Computed values

[MACE-MPA-0 (machine-learned potential)] Rh5Pt3 in I-4m2: formation energy = 0.0 eV/atom
[PET-OMat-S (machine-learned potential)] hexagonal diamond Si in P63/mmc, -1.2% biaxial strain in the (11-20) plane: energy relative to the unstrained cell = 3.786 meV/atom, mean in-plane stress, positive in tension = -2.491 GPa
[HISS] TaCo2 in Fd-3m, -1.5% biaxial strain in the (001) plane: theoretical band gap = 0.0 eV
[GW (G0W0@HSE06)] Tl6WO12 in R-3: theoretical smallest direct gap = 1.282 eV
[BLYP] TaMn2P2 in I4/mmm: volume = 13 Å³/atom
[r2SCANh] MgAl2GeO6 in R3, on the lattice of MgAl2SnO6: theoretical smallest direct gap = 5.552 eV
[PET-OMat-S (machine-learned potential)] Mn2Fe3Co2 in Cm: formation energy = 0.1 eV/atom
[PBEsol] Hf4Fe3Pt in P4/mmm: density of states within about 0.2 eV of the Fermi level = 0.549 states/eV per atom
[vdW-DF3-opt2] La2Pd4P3 in I-4m2: formation energy = -1.1 eV/atom
[HLE17] OsTlBr6 in R-3m: net magnetic moment = 0.0 μB/atom
[mBEEF] NpNi2Si2 in I4/mmm, +1.5% biaxial strain in the (110) plane: net magnetic moment = 0.1 μB/atom
[WC] inverse Heusler Mn2CoAl in F-43m (remark: doubtful: it includes the strain energy of another functional's geometry): formation energy = -0.3 eV/atom
[r2SCAN] ordered Cd0.75Hg0.25S in R3m, +1% biaxial strain in the (11-20) plane: theoretical smallest direct gap = 0.801 eV
[optB88-vdW+U] Mn2GeI6 in C2/m: largest spin moment on one atom = 4.583 μB
[PBEsol] Cd2ZnS2Se in P3m1, at 6 GPa (remark: without LO-TO splitting): highest zone-center phonon frequency = 337 cm-1
[PBEsol] EuAg2Si2 in I4/mmm, -1.6% biaxial strain in the (110) plane: volume = 18 Å³/atom; vs measured: unstrained EuAg2Si2 (I4/mmm): volume 19.48 Å³/atom (diffraction)
[LDA] WV2CN2 in I4/mmm: density of states within about 0.4 eV of the Fermi level = 0.781 states/eV per atom
[SevenNet-0 (machine-learned potential)] La4Au3Li in Pmm2: shear modulus (Hill average) = 7.15 GPa, Young's modulus (Hill average) = 20.52 GPa, Poisson's ratio (Hill average) = 0.434, longitudinal speed of sound in a polycrystal = 2.695 km/s, transverse speed of sound in a polycrystal = 0.921 km/s, elastic Debye temperature = 102.2 K
[r2SCAN] Hf2Fe7 in C2/m, +1.12% shear strain between [100] and [010]: net magnetic moment = 1.7 μB/atom
[PET-OMat-S (machine-learned potential)] CsKGe2Bi2 in P3m1: volume = 38 Å³/atom
[WC] Fe2CoPt in I4/mmm (remark: doubtful: it includes the strain energy of another functional's geometry): formation energy = -0.1 eV/atom
[PBEsol+SOC] BaYCu2Ga2 in P-3m1: theoretical band gap = 0.0 eV
[HSE06] KAgO2 in Cmcm: theoretical band gap = 2.7 eV
[r2SCAN] Ba2AgGa2O6 in C2/m: density of states within about 0.4 eV of the Fermi level = 0.188 states/eV per atom